At the r2SCAN+rVV10 level, Fe-doped polar orthorhombic Hf0.5Zr0.5O2 (Pca2₁) with Fe on 6.25% of cation sites and charge-compensating vacancies on 1.56% of O sites (stress-free, one quasi-random Hf15Zr15Fe2O63 cell) (remark: not checked against measurements) shows an a lattice parameter of 5.241 Å, a b-axis lattice parameter of 5.031 Å and a lattice constant c of 5.067 Å.

According to DFT (PBEsol), ZB Al0.67Sc0.33N:Ca,O (2.08% of cations replaced by Ca, 2.08% of anions by O) (stress-free, one quasi-random Al31Sc16CaN47O cell) (remark: not checked against measurements) has an a lattice parameter of 4.548 Å.

In experiments on Al2Ca (Fd-3m), a = 8.038 Å (Cu2Mg type). According to RPBE, C15 Al2Ca has a unit-cell parameter a of 8.092 Å.

At the DFT-LDA level, TiO2:Al (rutile, 2 Al_Ti + 1 V_O in 16 f.u.) (lowest arrangement found, (101) film at +2% biaxial strain, space group P1, the ideal rutile cell's axes) (remark: not checked against measurements; the rutile cell can't hold a distortion that may lower it; for one orientation of the dopants) shows a unit cell parameter a of 4.585 Å, a unit cell parameter b of 4.627 Å, a lattice parameter c of 2.899 Å, a volume per formula unit of 30.73 Å3 and a max. cell-angle deviation from 90° of 1.7 °.

According to r2SCAN+rVV10, layered hexagonal phase of GaN with a scandium cation fraction of 33.3%, constrained to stay flat (clamped to the wurtzite phase's (0001) plane at +2% biaxial strain, one quasi-random Ga32Sc16N48 cell) (remark: not checked against measurements) has an a lattice parameter of 3.365 Å and a lattice constant c of 4.689 Å.

According to r2SCAN meta-GGA, zinc-blende-type Ga0.75Sc0.25N alloyed with La at a cation fraction of 2.08% (stress-free, one quasi-random Ga35Sc12LaN48 cell) (remark: not checked against measurements) has an a lattice parameter of 4.615 Å.

According to DFT (PBEsol), a rutile TiO2 supercell (8 formula units) containing 1 interstitial H plus 1 B substituting for Ti (lowest arrangement found, stress-free, space group P1, the ideal rutile cell's axes a ≤ b) (remark: not checked against measurements) has a unit cell parameter a of 4.585 Å, a unit cell parameter b of 4.693 Å, a lattice parameter c of 2.906 Å, a volume per formula unit of 31.27 Å3 and a max. cell-angle deviation from 90° of 0.6 °.

According to DFT (PBEsol), w-GaN:Lu with Lu at 16.7% of cation sites ((0001) film at -1% biaxial strain, one quasi-random Ga40Lu8N48 cell) (remark: not checked against measurements) has an a lattice parameter of 3.236 Å and a lattice constant c of 5.279 Å.

According to r2SCAN+rVV10, a (001) superlattice of perovskite SrTiO3 and BaZrO3 (3 and 1 cation planes in turn, stress-free, space group Pc, pseudocubic axes a ≤ b) (remark: not checked against measurements) has a unit cell parameter a of 3.988 Å, a unit cell parameter b of 3.988 Å, a lattice parameter c of 3.970 Å, a volume per formula unit of 63.13 Å3, a mean bridging-anion bond angle between neighbouring octahedra of 169.1 ° and a max. cell-angle deviation from 90° of 0.2 °.

According to DFT-LDA, perovskite-type LaAlO3 ((110) film at 0% biaxial strain, space group C2/c, pseudocubic axes a ≤ b) (remark: not checked against measurements; its symmetry isn't settled) has a unit cell parameter a of 3.746 Å, a unit cell parameter b of 3.746 Å, a lattice parameter c of 3.748 Å, a volume per formula unit of 52.60 Å3, a mean bridging-anion bond angle between neighbouring octahedra of 169.5 ° and a max. cell-angle deviation from 90° of 0.2 °.

At the r2SCAN meta-GGA level, trigonal LiZrSe2 [#164] (remark: the lattice has imaginary phonons at 295 K in one or more functionals) shows a unit-cell parameter a of 3.744 Å and a lattice parameter c of 6.667 Å.

In the lab, IrSi (Pnma) shows a = 5.558, b = 3.211, c = 6.273 Å (diffraction, on the paper's own axes). At the r2SCAN meta-GGA level, MnP-type IrSi [Pnma] (axes b < a < c) (remark: the lattice has imaginary phonons at 295 K in one or more functionals) shows a unit-cell parameter a of 5.542 Å, a unit-cell parameter b of 3.253 Å and a lattice parameter c of 6.270 Å.